First-principles data

| Compound | Symmetry | System | Method | Remark | Volume [Å³/atom] | experimental value |
|---|---|---|---|---|---|---|
| stannite BeCu<sub>2</sub>SnSe<sub>4</sub> | - | - | DFT (r2SCAN) | - | 21.5 | - |
| NbMoAgAl<sub>5</sub> | Pmm2, no. 25 | - | rMS-RPBEl | - | 15.8 | - |
| In2Ga2S3Se | R3m | +2% biaxial strain in the (0001) plane | optB88-vdW | - | 26.3 | - |
| MgWRh2 | P4/mmm | +1.5% biaxial strain in the (100) plane | PET-OMAD-S (machine-learned potential) | - | 14.9 | - |
| Mg<sub>4</sub>SSe<sub>3</sub> | Pm-3m, no. 221 | -1.6% [110] uniaxial strain | BLYP | - | 21.1 | - |
| zinc cyanamide | I-42d, no. 122 | - | r2SCANh | - | 13.0 | volume = 13.16 Å³/atom (293 K, diffraction) |
| Ba2TaO4 | I4/mmm | at 4 GPa | SevenNet-0 (machine-learned potential) | - | 16.0 | - |
| Co<sub>2</sub>NiSn<sub>4</sub> | R-3m, no. 166 | - | hybrid DFT (HSE06) | - | 17.8 | - |
| BaSrLuBiO6 | F-43m | - | BLYP+D3 | - | 16.2 | - |
| Pt<sub>3</sub>Ag<sub>2</sub>Cu | P-3m1, no. 164 | -1% [11-20] uniaxial strain | DFT (r2SCAN) | - | 15.2 | - |
| SiSn | Pmma, no. 51 | - | MACE-MPA-0 (machine-learned potential) | - | 27.2 | - |
| β-aluminum titanate | - | -0.75% biaxial strain parallel to (100) | rigid-ion Morse (force field) | doubtful: it relaxed to a cell whose proportions differ from the given one's by over 8% | 10.1 | - |
| HgZn3Se2Te2 | Pm | - | hybrid DFT (HSE06) | - | 27.6 | - |
| Pd<sub>3</sub>Cu | Pmm2, no. 25 | - | PET-OMAD-S (machine-learned potential) | - | 13.9 | - |
| K2HfBrI5 | I4mm | - | DFT (r2SCAN) | - | 41.7 | - |
| AlScIrPt | F-43m | - | PET-MAD-S 1.6 (machine-learned potential) | - | 15.5 | - |